Crystal	Symmetry	Theory	Remark	Energy of formation [eV/atom]	experiment
CsKLiSb	P21/m	PET-MAD-S 1.6+D3(BJ) (machine-learned potential)	-	-0.62	-
K2AgRhCl6	Fm-3m	HSE06	-	-1.28	-
La$_{2}$NiHgO$_{6}$	R$\bar{3}$	rSCAN	doubtful: it includes the strain energy of another functional's geometry	-2.24	-
CoNiIn$_{6}$	P4/mmm	PET-OMat-S (machine-learned potential)	-	0.06	-
ScMnGe	P4/nmm	MS-PBEl	doubtful: it includes the strain energy of another functional's geometry	-0.61	-
Ti6TeS	Pm	r²SCAN	-	-0.62	-
TiCoFe$_{4}$	F$\bar{4}$3m	PET-OMat-S (machine-learned potential)	-	-0.10	-
cubic perovskite LaAlO$_{3}$	-	r²SCAN	-	-3.68	La2Al2O6 (R-3c): formation enthalpy -3588 kJ/mol (298 K)
BaAu2As2	P21/m	PET-OMat-S (machine-learned potential)	-	-0.56	-
Cs4BeAs2	R-3m	mBEEF	-	-0.52	-
Hf4Si2CN	P-3m1	revTPSS	-	-1.08	-
Ti$_{2}$C	P$\bar{3}$m1	r²SCAN	-	-0.75	-
Sr$_{4}$Sb$_{2}$O	I4mm	HSE06	-	-1.70	-
Ta$_{3}$MnIr$_{4}$	Cmmm	r²SCAN	-	-0.61	-
Ba$_{2}$Ag$_{2}$TiSe$_{4}$S	Cm	PBEsol	-	-1.18	-
Eu$_{2}$BiSb$_{2}$	Immm	r²SCAN	doubtful: it includes the strain energy of another functional's geometry	-0.94	-
RuBi$_{2}$	Fm$\bar{3}$m	r²SCAN	-	0.24	-
CaGa$_{2}$	R$\bar{3}$m	WC	-	-0.26	CaGa2 (P63/mmc): formation enthalpy -116 kJ/mol (give or take 0.05, at 298 K, by liquid-gallium solution calorimetry)
ZnMgAsO4F	C2/c	PBEsol	-	-1.88	-
Nb$_{2}$Pt	P4/nmm	SevenNet-l3i5 (machine-learned potential)	-	-0.35	-
Ge$_{3}$Sn$_{4}$	R3c	AM05	doubtful: it includes the strain energy of another functional's geometry	0.16	-
Ag$_{2}$CdSnSSe$_{3}$	Amm2	MACE-MPA-0 (machine-learned potential)	-	-0.31	-
Si$_{4}$H$_{8}$N$_{2}$S$_{2}$	C2/c	r2SCAN+rVV10	-	-0.22	-
Mg3SnSe2Te2	R3m	PET-MAD-S 1.6 (machine-learned potential)	-	-0.96	-